{"formula": "layered LiNbO₂", "case": "P = 16 GPa", "xc": "GGA-PBEsol", "a-axis length [Å]": 2.834, "cell length c [Å]": 9.945, "calculated density [g/cc]": 6.331, "nearest-neighbor distance averaged over all atoms [Å]": 2.035, "minimum first-shell coordination distance d_min of O [Å]": 2.014, "distance from oxygen to the furthest atom in its first coordination sphere [Å]": 2.097, "experiment": "LiNbO2 (P63/mmc) at ambient pressure: a = 2.921, c = 10.459 Å (diffraction)"}
{"formula": "ordered ZnS₀.₅Te₀.₅", "sg": "P3m1, no. 156", "case": "(0001)-plane biaxial strain: +1%", "xc": "GGA-PBEsol", "a-axis length [Å]": 4.076, "cell length c [Å]": 6.606, "calculated density [g/cc]": 5.073, "nearest-neighbor distance averaged over all atoms [Å]": 2.408, "minimum first-shell coordination distance d_min of Te [Å]": 2.571, "distance from tellurium to the furthest atom in its first coordination sphere [Å]": 2.631}
{"formula": "wurtzite CdSe", "sg": "P63mc", "xc": "GGA-PBEsol", "a-axis length [Å]": 4.308, "cell length c [Å]": 7.031, "calculated density [g/cc]": 5.625, "nearest-neighbor distance averaged over all atoms [Å]": 2.636, "shortest distance between cadmium and a neighbouring atom [Å]": 2.636, "experiment": "a = 4.3, c = 7.011 Å (hexagonal, 297 K), density 5.74 g/cm³ (300 K)"}
{"formula": "alpha-GeTe", "sg": "R3m, no. 160", "case": "P = 3 GPa", "xc": "GGA-PBEsol", "a-axis length [Å]": 4.103, "cell length c [Å]": 10.18, "calculated density [g/cc]": 6.721, "nearest-neighbor distance averaged over all atoms [Å]": 2.817, "minimum first-shell coordination distance d_min of Ge [Å]": 2.817, "distance from germanium to the furthest atom in its first coordination sphere [Å]": 3.017, "experiment": "GeTe (rhombohedral, R3m) at ambient pressure: a = 4.164, c = 10.69 Å (298 K, hexagonal axes); GeTe (rhombohedral, low-temperature, R3m) at ambient pressure: density 6.29 g/cm³ (x-ray density)"}
{"formula": "GaAs", "case": "P = 1.5 GPa", "xc": "GGA-PBEsol", "a-axis length [Å]": 5.623, "calculated density [g/cc]": 5.405, "nearest-neighbor distance averaged over all atoms [Å]": 2.435, "minimum first-shell coordination distance d_min of As [Å]": 2.435, "distance from arsenic to the furthest atom in its first coordination sphere [Å]": 2.435, "relative volume variation [%]": -2.010, "experiment": "GaAs (cubic zinc blende, F-43m) at ambient pressure: a = 5.653 Å (XRD peak at bulk reference position); GaAs (cubic, F-43m) at ambient pressure: density 5.32 g/cm³ (298 K)"}
{"formula": "brucite MgH2O2", "sg": "P-3m1", "case": "+1% biaxial strain in the (0001) plane", "xc": "PBE+D3(BJ)", "a-axis length [Å]": 3.184, "cell length c [Å]": 4.568, "calculated density [g/cc]": 2.414, "nearest-neighbor distance averaged over all atoms [Å]": 1.194, "minimum first-shell coordination distance d_min of H [Å]": 0.965, "distance from hydrogen to the furthest atom in its first coordination sphere [Å]": 0.965, "experiment": "unstrained MgH2O2 (brucite, P-3m1): a = 3.147, c = 4.769 Å (299 K, X-ray diffraction), density 2360 kg/m³ (288 K)"}
{"formula": "ordered In₀.₅Ga₀.₅N", "sg": "P3m1, no. 156", "case": "(0001)-plane biaxial strain: +1.2%", "xc": "GGA-PBEsol", "a-axis length [Å]": 3.391, "cell length c [Å]": 5.453, "calculated density [g/cc]": 6.500, "nearest-neighbor distance averaged over all atoms [Å]": 2.001, "minimum first-shell coordination distance d_min of N [Å]": 1.929, "distance from nitrogen to the furthest atom in its first coordination sphere [Å]": 2.170}
{"formula": "wurtzite ZnS", "sg": "P6₃mc, no. 186", "case": "+0.8% [0001] uniaxial strain", "xc": "GGA-PBEsol", "a-axis length [Å]": 3.771, "cell length c [Å]": 6.252, "calculated density [g/cc]": 4.203, "nearest-neighbor distance averaged over all atoms [Å]": 2.319, "minimum first-shell coordination distance d_min of Zn [Å]": 2.319, "distance from zinc to the furthest atom in its first coordination sphere [Å]": 2.328, "experiment": "unstrained ZnS (2H, P63mc): a = 3.819, c = 6.246 Å; unstrained ZnS (wurtzite 2H, P63mc): density 4.09 g/cm³ (X-ray density)"}